Bi2Se2Te [I-4m2] | GGA-PBEsol | heat of formation -0.05 eV atom⁻¹; vs measured: Bi2Se2Te (R-3m): formation enthalpy -128 kJ/mol
Pb4SSeTe2 [R3m], (0001) in-plane biaxial strain of +2% | mBJ | computed band gap 0.74 eV
Ti3Hf2CN4 [R-3m] | r²SCAN | heat of formation -1.79 eV atom⁻¹
VGaY2O7 [Cm] | DFT-LDA | computed lowest direct bandgap 2.962 eV
GeSc2Te4 [R3m] | HSE03 | computed band gap 0.00 eV
Cu2O [Pn-3m], sheared by +4.5% between the [001] and [110] axes | rigid-ion Morse (force field) (remark: without LO-TO splitting) | ω_max(Γ) 707 1/cm; vs measured: unstrained Cu2O (Pn-3m): highest zone-centre phonon 79 meV (Γ4- (Γ15-) mode)
KFeF3 [Pm-3m] | DFT-LDA | cell volume per atom 12.9 Å³/atom; vs measured: volume 13.98 Å³/atom (diffraction)
Cd2SeTe [Cm], (001) in-plane biaxial strain of +1% | PET-OMAD-S (machine-learned potential) | elastic strain energy 1.436 meV/atom | mean in-plane stress (negative in compression) 0.726 GPa
Zn2CdMgO4 [P3m1] | SevenNet-l3i5 (machine-learned potential) | heat of formation -1.59 eV atom⁻¹
CdAgMg2 [Fm-3m], under an applied pressure of 4 GPa | WC | DOS within ~0.2 eV of E_F 0.252 states/eV per atom | Fermi velocity averaged over the Fermi surface 13.30 10⁵ m/s
AgBiSeTe [R3m], -2.4% biaxial strain in the (11-20) plane | revPBE+D3(BJ) | computed lowest direct bandgap 0.633 eV
AuHfSiP [P4/nmm] | DFT-LDA (remark: doubtful: it includes the strain energy of another functional's geometry) | heat of formation -0.52 eV atom⁻¹
w-BN, -1.5% [0001] uniaxial strain | DFT-LDA (remark: without LO-TO splitting) | ω_max(Γ) 1147 1/cm; vs measured: unstrained BN (hexagonal, AA' stacking, P63/mmc): highest zone-centre phonon 1366 cm⁻¹ (Raman spectroscopy)
VTa5N3 [Cm] | r²SCAN | heat of formation -1.02 eV atom⁻¹
HgCdTe2 [P3m1] | PBEsol+D3 (remark: without LO-TO splitting) | ω_max(Γ) 160 1/cm
TlAuP2 [R3m] | MACE-MPA-0 (machine-learned potential) | C44 7.00 GPa | Poisson's ratio (Hill) 0.411 | polycrystalline longitudinal sound velocity 2.968 km s⁻¹ | transverse sound velocity v_t of the polycrystalline aggregate 1.152 km s⁻¹ | θ_D from elastic constants 133.7 K
Zn3HgS4 [P-4m2], (001) in-plane biaxial strain of +2.4% | GW (G₀W₀@PBE) | computed lowest direct bandgap 1.989 eV
RuNiGeSi [P21] | GGA-PBE | cell volume per atom 13.1 Å³/atom
Sr2Hg4TlIn [R-3m] | PBE+D3 | DOS within ~0.2 eV of E_F 0.507 states/eV per atom
InBP2 [P-4m2] | MACE-MPA-0 (machine-learned potential) | lowest Γ-point phonon frequency excluding acoustic modes (imaginary reported as negative) 99.25 1/cm
SnGeSe2 [Pmn21], -0.8% biaxial strain in the (010) plane | rev-vdW-DF2 (remark: doubtful: the gap is so narrow that the bands may be inverted) | average electron effective mass 0.22 m₀
AuNaCl2 [P4/mmm] | GGA-PBE | theoretical density 5.398 g/cm^3 | average nearest-neighbor distance ⟨d_NN⟩ 2.772 Å | length of lattice vector a 4.017 Å | unit-cell edge length c 5.545 Å | mean distance between the gold site and the 6 closest atoms 2.818 Å
CuLaMo2O8 [I-4], at 4 GPa | GGA-PBEsol | length of lattice vector a 5.189 Å | unit-cell edge length c 10.87 Å | theoretical density 5.927 g/cm^3 | average nearest-neighbor distance ⟨d_NN⟩ 1.882 Å | mean distance between the copper site and the 8 closest atoms 2.351 Å
AlGaIn2O6 [R3] | r²SCAN | computed band gap 2.61 eV
PtPb4C4Sn [P3m1] | PET-OMat-S (machine-learned potential) (remark: without LO-TO splitting) | ω_max(Γ) 527 1/cm
AlGaAsSb [R3m], (0001) biaxial strain, ε_∥ = +3%, ε_⊥ = 0 | PBE+D3(BJ) (remark: doubtful: it includes the strain energy of another functional's geometry) | elastic strain energy 11.69 meV/atom
GeSi15 [Amm2], (010) in-plane biaxial strain of +1% | r²SCAN | cell volume per atom 20.6 Å³/atom
AgYSeTe [R3m] | RPBE | hole effective mass (harmonic mean over directions) 0.244 m₀
hcp Ag [P63/mmc], -1% [0001] uniaxial strain | GGA-PBE | length of lattice vector a 2.946 Å | unit-cell edge length c 4.735 Å | theoretical density 10.07 g/cm^3 | average nearest-neighbor distance ⟨d_NN⟩ 2.915 Å | minimum first-shell distance around Ag 2.915 Å | first-shell Ag bond distance (max.) 2.946 Å; vs measured: unstrained Ag (P63/mmc): a = 2.93, c = 4.79 Å (diffraction); unstrained Ag (cubic, Fm-3m): density 10.49 g/cm³
Al3InC3 [P-6m2], +1% [0001] uniaxial strain | GGA-PBE | DOS within ~0.2 eV of E_F 0.266 states/eV per atom
FeYO3 [R-3] | GGA-PBE | cell volume per atom 11.5 Å³/atom; vs measured: FeYO3 (Pnma): volume 11.19 Å³/atom (diffraction)
TiSc2SrO6 [R32] | GGA-PBEsol (remark: doubtful) | hole effective mass (harmonic mean over directions) 1.566 m₀